With DFT-PBE, we obtain for ordered Hf1.5Zr1.5Al3C5 (P-3m1) a calculated bandgap of 0.00 eV.
Calculations on Ba2TiSnO6 (P4/mmm) (at 6 GPa) with DFT-PBE (remark: doubtful) yield an orientationally averaged effective hole mass (harmonic average) of 1.194 mₑ.
Calculations on InGa3Al2P6 (P3m1) with DFT-PBEsol yield an orientationally averaged effective hole mass (harmonic average) of 0.318 mₑ.
Calculations on Nb7Co6 mu phase with MS2 yield a calculated bandgap of 0.00 eV.
With RPBE, we obtain for ordered ZrGe0.5Si0.5O4 (I-4) a calculated bandgap of 3.85 eV.
Calculations on LiNbSO (P2221) with DFT-PBEsol yield a mean density of states in a window of roughly ±0.4 eV centred on EF of 0.448 states/eV per atom.
Calculations on monoclinic CoGe (C2/m) (+2.4% biaxial strain in the (001) plane) with DFT (LDA) yield a unit-cell edge length a of 11.71 angstrom, a cell parameter along the b axis of 3.760 angstrom, a unit-cell edge length c of 4.756 angstrom, a theoretical density of 8.469 g/cm³, a nearest-neighbor distance averaged over all atoms of 2.364 angstrom and a shortest Co–neighbor distance in the first coordination shell of 2.359 angstrom. Experiment gives CoGe (C2/m) a = 11.65, b = 3.807, c = 4.945 Å (on the paper's own axes). Experiment gives unstrained CoGe (Ni3Sn4 type, C2/m) a density of 8.24 g/cm³ (pycnometric).
Calculations on CoNiAl2 (Pmm2) (-0.5% uniaxial strain along [001]) with PET-MAD-S 1.6 (machine-learned potential) yield a strain energy of 0.145 meV atom⁻¹ and a uniaxial tensile stress (negative in compression) of -0.812 GPa.
Calculations on Al2NP (P3m1) with DFT (LDA) (remark: without LO-TO splitting) yield a highest phonon wavenumber at q = 0 (without LO–TO splitting) of 658 cm⁻¹.
With DFT-PBE, we obtain for SrCo2Ge2 (I4/mmm) a mean density of states in a window of roughly ±0.2 eV centred on EF of 0.486 states/eV per atom.
Calculations on Sr2ScTaO6 (P4/mmm) (+5.4% shear strain between [110] and [001]) with DFT-PBE (remark: doubtful) yield an electron effective mass m* of 0.45 mₑ.
Calculations on rock salt YbSe (Fm-3m) with DFT-PBE (remark: doubtful) yield a theoretical density of 8.131 g/cm³, a nearest-neighbor distance averaged over all atoms of 2.952 angstrom, a unit-cell edge length a of 5.905 angstrom and a mean distance d_avg of the 6 nearest atoms from the Se site of 2.952 angstrom. In the lab, it shows a = 5.934 Å.